| Compound | Symmetry | Method | Theoretical band gap [eV] | observed |
|---|---|---|---|---|
| trigonal Ga | No. 164 | r2SCAN+rVV10 | 0.00 | Ga (Cmce): band gap 0 eV (a metal, no gap) |
| trigonal F6 Rb2 Zr1 | No. 164 | DFT-r2SCAN | 7.61 | - |
| tetragonal Cr1 F2 O2 | No. 113 | DFT-HSE06 | 4.31 | - |
| tetragonal Ga1 La1 O4 Zn1 | No. 82 | DFT-HSE06 | 4.67 | - |
| VSbO4 | Pnna | DFT-r2SCAN | 1.62 | - |
| triclinic Br3 I1 Nb2 O2 | No. 1 | DFT-HSE06 | 1.80 | - |
| (AsBr3)(BrCl)3 | R3 | DFT-HSE06 | 3.35 | - |
| tetragonal F1 K2 Nb1 O3 | No. 107 | r2SCAN+rVV10 | 2.15 | - |
| triclinic As3 Cl2 Li1 O4 | No. 1 | DD-RSH-CAM with spin-orbit coupling | 4.84 | - |
| tetragonal Ca1 Mg2 Pd4 | No. 139 | DFT-r2SCAN | 0.00 | - |
| Sr2BiTaO6 | P21/c | DFT-HSE06 | 3.52 | - |
| hexagonal Si1 Th1 Zn1 | No. 194 | DFT-r2SCAN | 0.00 | - |
| rhombohedral Ca1 Cl3 Rb1 | No. 167 | G0W0 with spin-orbit coupling | 8.51 | - |
| orthorhombic Al1 In1 S3 | No. 36 | DFT-HSE06 | 3.01 | - |
| hexagonal Ca1 Cu1 P1 | No. 194 | DFT-HSE06 | 0.42 | Ca1 Cu1 P1 (hexagonal, planar Cu-P sheets, P63/mmc): band gap 0.9 eV (film, optical transmission and reflection) |
| BiCl3 | R-3 | DFT-HSE06 | 4.07 | - |
| rhombohedral As6 Mg7 Sr2 | No. 148 | DFT-HSE06 | 1.98 | - |
| rhombohedral Al1 C1 O1 Sc1 | No. 166 | DFT-r2SCAN | 0.62 | - |
| IrGeP | Pmn21 | r2SCAN+rVV10 | 0.15 | - |
| monoclinic Br4 Sb2 Zn5 | No. 5 | r2SCAN+rVV10 | 1.67 | - |
| tetragonal S2 Si1 | No. 137 | DFT-HSE06 | 2.57 | - |
| monoclinic O6 Sb2 W1 | No. 14 | DFT-HSE06 | 1.28 | O6 Sb2 W1 (P-1): band gap 2.42 eV (nanostructure, UV-vis absorption edge of a suspension) |
| tetragonal C1 Li2 N2 | No. 139 | DFT-HSE06 | 4.91 | - |
| orthorhombic Bi1 Cs1 Hg1 | No. 63 | DFT-HSE06 | 0.73 | - |